Calculated properties

## InVP2Br2 (Pm)
r²SCAN results
remark: doubtful: it includes the strain energy of another functional's geometry
E<sub>form</sub>: -0.3 eV per atom

## 1T-tin(IV) sulfide, (0001) biaxial strain, ε<sub>∥</sub> = -2.4%, ε<sub>⊥</sub> = 0
PBE+D3(BJ) results
remark: without LO-TO splitting
ω<sub>max</sub>(Γ): 352 cm-1
experiment: unstrained SnS2 (P-3m1): highest zone-centre phonon 339 cm⁻¹ (single crystal, room-temperature far-infrared reflectivity)

## orthorhombic Au<sub>3</sub>Bi (Pmmn)
PBEsol results
D(E) averaged from about 0.2 eV below to about 0.2 eV above E<sub>F</sub>: 0.402 states/eV per atom

## hexagonal Zr<sub>2</sub>Fe<sub>3</sub>Ge (P6<sub>3</sub>/mmc), (0001) biaxial strain, ε = -1.2%
r²SCAN results
D(E) averaged from about 0.4 eV below to about 0.4 eV above E<sub>F</sub>: 0.471 states/eV per atom
spin polarization around the Fermi energy: 0.80 %
largest single-site spin moment (m<sub>max</sub>): 2.246 Bohr magnetons

## Ni3Ru4 (I4/mmm)
PBEsol results
crystallographic density D<sub>x</sub>: 11.30 g/cc
average nearest-neighbour interatomic distance: 2.546 Å
unit cell dimension a: 2.618 Å
unit-cell parameter c: 24.90 Å
⟨d⟩ from the Ru site to its 12 NNs: 2.599 Å

## cubic barium dichloride (Fm-3m)
PBE results
remark: without LO-TO splitting
ω<sub>max</sub>(Γ): 154 cm-1

## chalcopyrite CdGeP2 (I-42d), +1.5% uniaxial strain along [100]
HSE06@PBE results
computed E<sub>g</sub>: 1.5 eV
experiment: unstrained CdGeP2 (chalcopyrite, I-42d): band gap 1.8 eV (298 K)

## monoclinic Sn<sub>2</sub>OF<sub>2</sub> (C2/m)
LDA results
computed E<sub>g</sub>: 2.3 eV